CsScTe2 in #194 / r²SCAN+rVV10 / formation energy: -1.49 eV/atom
příbramite (copper antimony diselenide) / r²SCAN+rVV10 / formation energy: -0.25 eV/atom [expt.: formation enthalpy -98.4 kJ/mol, or -0.255 eV per atom (at 298 K, by electromotive force measurements)]
Pd6InPo2 in P4mm / r²SCAN / formation energy: -0.31 eV/atom
Na4Mg3Sb2O10 in #12 / r²SCAN / formation energy: -2.18 eV/atom
lanthanum dialuminide (LaAl2) in #129 / r²SCAN / formation energy: -0.46 eV/atom [expt.: LaAl2 (Fd-3m): formation enthalpy -36 kcal/mol (298 K)]
BaSiAs2 in #122 / r²SCAN / formation energy: -0.79 eV/atom
Li2TiCl6 in #162 / r²SCAN+rVV10 / formation energy: -2.00 eV/atom
Ba2La2Al8H in #25, spin polarization neglected / r²SCAN / formation energy: -0.40 eV/atom
Ca5Y2S8 in #71 / r²SCAN / formation energy: -2.43 eV/atom
BaBePH in #156 / r²SCAN+rVV10 / formation energy: -0.83 eV/atom
Ca2P2Se6 in #148 / r²SCAN / formation energy: -1.02 eV/atom
CaTh4Co4 in #59 / r²SCAN+rVV10 / formation energy: -0.13 eV/atom